Computed values

- intermetallic Mn2CoNi (I-4m2, tetragonal): DFT-r2SCAN (remark: doubtful: it relaxed to a cell whose proportions differ from the given one's by over 8%) net magnetic moment μ 2.40 Bohr magnetons per atom
- Mo2RuAl (Immm): DFT-HSE06 computed E_g 0.00 eV
- HgZnSe2 (Cm), at 1 GPa: MN12-SX computed E_g 0.88 eV
- TiRh2Al3 (P4/mmm): DFT-HSE06 density of states N(E) averaged over approximately E_F ± 0.2 eV 0.291 states/eV per atom
- V6Mo3ZnRu2 (Immm): HSE03 computed E_g 0.00 eV
- Hf2SnSiO8 (I-4m2): WC (remark: doubtful: it includes the strain energy of another functional's geometry) ΔH_mix relative to HfSiO4 (I41/amd) and HfSnO4 (I41/amd) 31.81 meV per atom
- Ti6PdIn (Pm-3): DFT-r2SCAN mean atomic volume 16.9 Å³/atom
- potassium gallium oxide (KGaO2) (P-3m1, trigonal): mBJ (remark: doubtful) directional harmonic mean hole mass ⟨1/m_h*⟩⁻¹ 1.678 m0
- aluminum indium telluride (Al3InTe4) (Pm-3m, cubic): PBEsol+D3(BJ) mean atomic volume 24.5 Å³/atom
- intermetallic MgAu2AgAl2 (P-3m1, trigonal): SevenNet-l3i5 (machine-learned potential) mean atomic volume 17.3 Å³/atom
- scandium indium aluminum nitride (ScIn2AlN4) (Amm2, orthorhombic): r2SCAN+rVV10 computed minimum vertical band gap 1.653 eV
- MnP-type WP (Pnma), +1% biaxial strain in the (010) plane: DFT-HSE06 computed E_g 0.00 eV; vs experiment: unstrained WP (Pnma): band gap 0 eV (a metal, no gap)